DFT results

- monoclinic SnSi₄ (#8), neutral Sn monovacancy (site 1 of 2), 30 atoms per supercell: DFT (PBEsol) calculated energy gap between occupied and unoccupied states 0.000 eV
- HfZrSe₄, sheet: hybrid DFT (HSE06) ionization energy 5.99 eV
- Sn2GeSi (R3m), (11-20) surface, 4.3 Å film, hydrogen-capped: DFT (PBE) ionization energy 4.91 eV
- Sn2GeSi9 (Cm): DFT (PBEsol) (remark: doubtful) static dielectric constant κ 15.0
- orthorhombic Ti₂GaAl (#47): MACE-MPA-0 (machine-learned potential) isotropic shear modulus μ (Hill approximation) 70.32 GPa, Hill-averaged Young's modulus 176.8 GPa
- rhombohedral Al₄C₃(112̄0) surface (#166), 6.7 Å thick film: DFT (LDA) (remark: doubtful: it includes the strain energy of another functional's geometry) surface energy γ 2.05 J m-2
- trigonal CaMg₂Bi₂(0001) surface (#164), 15.2 Å thick film: DFT (PBE) calculated band-gap energy 0.48 eV
- rock-salt SnSe, neutral Se antisite on the Sn site, supercell size: 32 atoms, chemical potential limit: Se-rich: DFT (LDA) (remark: doubtful) formation enthalpy 0.80 eV
- monoclinic YNbO₄: DFT (r2SCAN) average volume per atom 12.3 Å³/atom; vs measured: volume = 12.36 Å³/atom (diffraction)
- Ga3Al2P3As2 (Imm2): DFT (PBE) directionally averaged hole effective mass (harmonic mean) 0.224 m₀
- hexagonal ZrNbN₂(112̄0) surface (#187), 7.7 Å thick film: DFT (PBE) surface energy γ 2.34 J m-2
- trigonal CdZn₅S₄Se₂ (#156), Sb atom occupying a Se lattice site (next to 1 Cd and 3 Zn), on 1 of 6 sublattice sites: DFT (PBE) a 3.970 Å, lattice constant c 19.78 Å, avg. dopant–NN distance (4 neighbors) 2.625 Å, change in average atomic volume 1.183 %
- tetragonal BaZn₂As₂(101) surface, 7.8 Å thick film: AM05 calculated band-gap energy 0.72 eV; vs measured: bulk BaZn2As2 (tetragonal ThCr2Si2-type (beta), I4/mmm): band gap = 0.23 eV (ceramic, four-probe dc conductivity)
- α-V2O5 (Pmmn), (010) surface, 17.3 Å film: hybrid DFT (HSE06) calculated band-gap energy 2.40 eV; vs measured: bulk V2O5 (Pmmn): band gap = 2.3 eV
- Pd(110) surface, 12.3 Å thick film: DFT (LDA) (remark: doubtful: it includes the strain energy of another functional's geometry) surface energy γ 2.21 J m-2; vs measured: Pd (fcc, Fm-3m): mean surface energy = 2.1 J/m²
- tetragonal Li₂AgSn₂(001) surface (#141), 9.9 Å thick film: WC workfunction 3.95 eV
- RuNi2Al3 (Cmmm), (100) surface, 8.1 Å film: DFT (PBEsol) workfunction 4.91 eV
- trigonal Sn₃SSe₅ (#157): DFT (LDA) conduction-band effective mass 0.31 m₀
- monoclinic SnGeSi₄O₁₂ (#5): rSCAN (remark: doubtful: it includes the strain energy of another functional's geometry) heat of formation -2.58 eV/atom
- SrAg2Si2 (I4/mmm), (100) surface, 4.3 Å film: SevenNet-0 (machine-learned potential) surface energy γ 0.73 J m-2
- Al₃BN₄, sheet: PET-OMat-S (machine-learned potential) heat of formation -0.86 eV/atom
- Sr3ZrHfSnO9 (Amm2): MACE-MPA-0 (machine-learned potential) average volume per atom 14.3 Å³/atom
- monoclinic SnSi₇C₈ (#6), N atom occupying a C lattice site (site 2 of 8), N doping level: 6.25%: DFT (r2SCAN) a 5.444 Å, b lattice parameter 3.133 Å, lattice constant c 10.24 Å, avg. dopant–NN distance (4 neighbors) 1.920 Å, change in average atomic volume -0.602 %
- β-Si₃N₄(0001) surface, 7.3 Å thick film: PBEsol+D3(BJ) ionization energy 5.83 eV
- InAlN2 (R3m), Pb substituting for Al, 1 in 7: HSEsol (remark: doubtful: the moment doesn't fit the electron count, so bands are partly filled on this k-mesh) calculated largest spacing between adjacent energy levels near the Fermi level 0.674 eV, calculated energy gap between occupied and unoccupied states 0.000 eV, total magnetic moment per cell 0.750 Bohr magnetons, largest single-site spin moment (m_max) 0.144 Bohr magnetons; vs measured: Al0.5In0.5N (alloy, wurtzite, P63mc): optical gap = 2.56 eV (film, sputtered on sapphire, degenerate n-type 10^20-10^21 cm-3, Burstein-Moss shifted)
- B2 LiHg: DFT (r2SCAN) B0 36 GPa
- rutile (TiO₂), (100) face, 11.6 Å thick film: DFT (PBE) ionization energy 7.61 eV; vs measured: TiO2 (P42/mnm): ionisation energy = 7.36 eV (single crystal, (001) face, photoelectron spectroscopy)
- monoclinic Hf₄ZrSe₁₀ (#12), sheet, 1 monolayer: r²SCAN+D3(BJ) ionization energy 5.91 eV
- orthorhombic HfTa₂Ge₆ (#21), neutral Ge monovacancy (next to 5 Ge, 3 Hf and 2 Ta), 36-atom cell, μi = μi(pure element): DFT (LDA) (remark: doubtful: it includes the strain energy of another functional's geometry) formation enthalpy 2.11 eV
- WMoB4 (P-3m1): DFT (PBEsol) density of states within about 0.4 eV of the Fermi energy 0.282 states/eV per atom
- InGaAlAs3 (P3m1), Mg substituting for In, 1 in 4: DFT (r2SCAN) a 4.076 Å, lattice constant c 10.18 Å, avg. dopant–NN distance (4 neighbors) 2.551 Å, change in average atomic volume -0.910 %
- orthorhombic NiSi(100) surface (#59), 5.9 Å thick film: DFT (r2SCAN) (remark: doubtful: it includes the strain energy of another functional's geometry) surface energy γ 1.62 J m-2